trigonal barium disilicide, P = 2 GPa
functional: OFR2
volume: 24.1 Å³ per atom
measured: BaSi2 (P-3m1) at ambient pressure: volume = 25.20 Å³/atom (diffraction)

1T-NbSe2 [P-3m1]
functional: BEEF-vdW
volume: 23.3 Å³ per atom
measured: NbSe2 (P-6m2): volume = 21.56 Å³/atom (diffraction)

tetragonal YHfInAl [P4mm]
functional: r²SCAN+D3(BJ)-ATM
volume: 21.8 Å³ per atom

rhombohedral GaBiSbInO6 [R3], P = 2 GPa
functional: PET-OMat-S (machine-learned potential)
volume: 13.7 Å³ per atom

trigonal ordered Mg0.25Cd0.75Se0.25Te0.75 [P3m1], under uniaxial strain of -0.75% in the [11-20] direction
functional: rMS-RPBEl
volume: 34.0 Å³ per atom

monoclinic In4AlGaP2As4 [Cm]
functional: hybrid DFT (HSE06)
volume: 25.7 Å³ per atom

monoclinic Zn2TeCl2 [C2/m]
functional: rVV10
volume: 24.8 Å³ per atom

ZrTiPt2Si2 [P-4m2], -4.5% biaxial strain in the (001) plane
functional: LAK
volume: 17.6 Å³ per atom

rock-salt PbTe [Fm-3m], +3.6% uniaxial strain along [111]
functional: hybrid DFT (HSE06)
volume: 35.0 Å³ per atom
measured: unstrained PbTe (Fm-3m): volume = 33.60 Å³/atom (diffraction)

RbMgH2F [P4/mmm]
functional: PET-MAD-S 1.6 (machine-learned potential)
volume: 13.6 Å³ per atom

monoclinic Ta5NbC3 [Cm]
functional: mBEEF
volume: 13.5 Å³ per atom

monoclinic ordered In0.75Al0.25N [Pm]
functional: DFT (PBEsol)
volume: 14.1 Å³ per atom

Nb3Sb [Pm-3n]
functional: optB88-vdW
volume: 18.9 Å³ per atom
measured: volume = 18.24 Å³/atom (diffraction)

mohite (dicopper tin trisulfide)
functional: HISS
volume: 20.1 Å³ per atom
measured: volume = 20.06 Å³/atom (293 K, diffraction)

monoclinic Ag3BiS2Te2 [C2]
functional: DFT (r2SCAN)
volume: 29.1 Å³ per atom

NbWMo4 [P3m1]
functional: DFT (r2SCAN)
volume: 16.0 Å³ per atom

Ru2NiAl3 [Cmmm]
functional: DFT (PBEsol)
volume: 12.7 Å³ per atom

RbHS [I4mm]
functional: PET-MAD-S 1.6 (machine-learned potential)
volume: 28.6 Å³ per atom

CaLaAuIn [F-43m]
functional: vdW-DF-cx
volume: 26.5 Å³ per atom

MgCdSn2P4 [I-4]
functional: DFT (LDA)
volume: 24.2 Å³ per atom

trigonal Zn2GaAl2 [P-3m1]
functional: DFT (r2SCAN)
volume: 17.4 Å³ per atom

orthorhombic LuScInF7 [Amm2]
functional: DFT (r2SCAN)
volume: 15.3 Å³ per atom

Zn6S5Te [Cm], +2% uniaxial strain along [010]
functional: DFT (r2SCAN)
volume: 21.1 Å³ per atom

stannite-type CuZn2InS4
functional: r²SCAN+D3(BJ)
volume: 20.1 Å³ per atom